HSE06 run on GaAl3P2Sb2 (space group Amm2), -3% uniaxial strain along [001] finished: lattice constant a = 4.146 Å, lattice constant b = 8.292 Å, lattice constant c = 11.31 Å, density = 3.898 g/cm³, mean distance to the nearest neighbour = 2.466 Å, shortest distance from P to its first shell of neighbours = 2.418 Å
LDA run on LaSiO (space group R-3m) finished: volume = 19 Å³ per atom
HSE06 run on ZnCdGe2P2As2 (space group C2), +1.5% shear strain between [010] and [100] finished: theoretical band gap = 1.3 eV
TASK run on C8H6F3NO (space group P-1), at 4.5 GPa finished: theoretical smallest direct gap = 3.735 eV
PET-OMat-S (machine-learned potential) run on NiCo6Ge (space group P-6m2) finished: lowest optical phonon at the zone centre (negative if imaginary) = 115.2 cm⁻¹
LDA run on PtRhW6 (space group P4/mmm), at 4.5 GPa finished: density of states within about 0.2 eV of the Fermi level = 0.894 states/eV per atom
r2SCAN run on CaSn2 (space group R-3m) finished: lattice constant a = 4.463 Å, lattice constant c = 16.46 Å, density = 4.867 g/cm³, mean distance to the nearest neighbour = 3.041 Å
HSE06 run on Ca3NP2Y (space group Immm), +1.5% uniaxial strain along [001] finished: theoretical smallest direct gap = 1.663 eV
PBEsol run on CdSnGePAs (space group P1) finished: elastic Debye temperature = 244.0 K
vdW-DF3-opt2 run on Sc4C2SbAs (space group P-6m2) finished: volume = 17 Å³ per atom
r2SCAN run on Co2IrNi3Ga2 (space group P-4m2), +1.5% biaxial strain in the (001) plane, other dimensions held finished: mean distance to the nearest neighbour = 2.532 Å, shortest distance from Co to its first shell of neighbours = 2.533 Å, longest distance from Co to its first shell of neighbours = 2.643 Å
GAM run on Hf2TiPd4P4 (space group Pm), -2.25% uniaxial strain along [001] finished: volume = 15 Å³ per atom
r2SCAN run on rock-salt CaO (space group Fm-3m), +2.4% uniaxial strain along [110], other dimensions held finished: theoretical smallest direct gap = 4.516 eV [experimental value: unstrained CaO (NaCl structure, Fm-3m): smallest direct gap = 6.88 eV (2 K, at X)]
rev-vdW-DF2 run on H3LiO2 (space group C2/m), -0.75% biaxial strain in the (001) plane (remark: doubtful) finished: hole mass (harmonic mean over directions) = 3.330 m_e
MS1 run on Br2Cl2In2Pb (space group C2/m), +1.2% biaxial strain in the (001) plane finished: theoretical band gap = 1.9 eV
r2SCAN run on Mo3O8Pb (space group Immm) finished: lattice constant a = 6.529 Å, lattice constant b = 6.675 Å, lattice constant c = 6.915 Å, density = 6.866 g/cm³, mean distance to the nearest neighbour = 2.000 Å
MACE-MPA-0 (machine-learned potential) run on Ca2In (space group I4/mmm) finished: energy relative to the P-62m structure = 24.32 meV/atom
PBEsol run on Mn4SSe2Te (space group Pmm2), at 2 GPa finished: volume = 23 Å³ per atom
PBEsol run on Sn3CuNi2 (space group R-3c), on the lattice of Sn3CuAg2 finished: elastic constant C33 = 64.53 GPa, elastic constant C44 = 29.92 GPa, Poisson's ratio (Hill average) = 0.190, longitudinal speed of sound in a polycrystal = 3.035 km/s, transverse speed of sound in a polycrystal = 1.878 km/s, elastic Debye temperature = 223.0 K
HSE06 run on CaIn2O6Sn (space group R-3) finished: mean electron effective mass = 0.33 electron masses
PBEsol run on BaHgNaSb (space group F-43m) (remark: doubtful) finished: hole mass (harmonic mean over directions) = 1.387 m_e
r2SCAN run on AgCuIn2Ni2 (space group Amm2) finished: density of states within about 0.2 eV of the Fermi level = 0.444 states/eV per atom
PBEsol run on Fe8MnPdPt2 (space group Amm2), +2.25% shear strain between [001] and [010] (remark: not the ground state) finished: net magnetic moment = 2.1 μB per atom
Stillinger-Weber (force field) run on Cd2SeTe5Zn4 (space group P3m1) finished: shear modulus (Hill average) = 21.56 GPa, Young's modulus (Hill average) = 56.72 GPa, elastic constant C11 = 80.19 GPa, elastic constant C12 = 36.69 GPa, elastic constant C13 = 34.89 GPa, elastic constant C33 = 87.62 GPa
r2SCAN+SOC run on PtRh2Sc3 (space group P4/mmm), -3% biaxial strain in the (001) plane, other dimensions held (remark: doubtful: the k-mesh, or the interpolation on it, may be too coarse) finished: density of states within about 0.2 eV of the Fermi level = 0.383 states/eV per atom, energy relative to the unstrained cell = 34.96 meV/atom, mean in-plane stress, positive in tension = -11.77 GPa
r2SCAN run on Cs2MnF6 (cesium hexafluoromanganate(IV)) (space group P-3m1), +1% biaxial strain in the (0001) plane finished: mean electron effective mass = 5.19 electron masses
r2SCAN run on Ba3Cu4Sb4 (space group C2/m), at 2 GPa finished: volume = 26 Å³ per atom
SCAN run on B2PAs (space group P3m1), +2.4% biaxial strain in the (0001) plane finished: energy relative to the unstrained cell = 19.07 meV/atom, mean in-plane stress, positive in tension = 9.600 GPa
GAM run on Ga2AlP3 (space group C222) finished: formation energy = -0.2 eV per atom
MEAM (force field) run on Cu4Pd (space group P4_2/m), +1.2% biaxial strain in the (001) plane finished: volume = 12 Å³ per atom [experimental value: unstrained Cu4Pd (P42/m): volume = 12.44 Å³/atom (diffraction)]
MACE-MPA-0 (machine-learned potential) run on Co4CuNiW2 (space group P4/nmm) finished: formation energy = 0.0 eV per atom
HSE06+D3(BJ) run on C16H30Si2 (space group P-1), at 1 GPa (remark: without LO-TO splitting) finished: highest zone-center phonon frequency = 3174 cm⁻¹